We ran r²SCAN+U on cubic CaNiO2 (Fd-3m) and found that its volume is 11.2 Å³ per atom.

When tetragonal CsKYTaO5 (P4/n) is calculated with r2SCAN meta-GGA, the energy of formation is -2.93 eV per atom.

When Cu2O(SO4) (Fddd) is calculated with r2SCAN meta-GGA, the largest atomic moment is 0.64 μB, the magnetisation is 0.00 T and the lead of parallel spins over the best other order is -17.9 meV per magnetic atom. In experiments on Cu2O(SO4) (monoclinic dolerophanite, C2/m), the ordered moment is 0.86 μB (for Cu, 1.5 K, neutron powder diffraction). In experiments on CuS0.5O2.5 (alloy, C2/m), the saturation moment per atom is 0.0575 μB (along b, 1.5 K, neutron diffraction).

When orthorhombic MgNiSiO4 (Imma) is calculated with r²SCAN+U, the bulk modulus is 208 GPa.

When half-Heusler LiAlGe is calculated with DFT (PBE), the density is 3.25 g/cm³, the energy above competing phases is -106 meV/atom and the cohesive energy is 3.22 eV/atom.

When rhombohedral Cs3AgTeSe (R3c) is calculated with r2SCAN meta-GGA, the energy of formation is -1.04 eV per atom.

When triclinic YHfTaO6 (P-1) is calculated with r2SCAN meta-GGA, the density is 8.76 g/cm³, the energy above competing phases is 83 meV/atom and the cohesive energy is 7.50 eV/atom.

When tetragonal UIrGe3 (I4mm) is calculated with DFT (PBE), the density is 11.13 g/cm³, the energy above competing phases is 95 meV/atom, the cohesive energy is 5.25 eV/atom and the states at Fermi level is 1.11 per eV per atom.

When Y2Pt3Si (Pmmn) is calculated with r2SCAN meta-GGA, the energy of formation is -1.25 eV per atom.

When trigonal Fe3Si2O6(OH)3 (P31m) is calculated with r2SCAN meta-GGA, the energy of formation is -1.89 eV per atom.

We ran r2SCAN meta-GGA on ZrH3 (Pm-3n) and found that its density is 5.48 g/cm³, its energy above competing phases is 72 meV/atom, its cohesive energy is 3.57 eV/atom and its states at Fermi level is 0.21 per eV per atom.

We ran r2SCAN meta-GGA on orthorhombic Mg5Ni3Ga2 (Cmcm) (no spin) and found that its energy of formation is -0.14 eV per atom.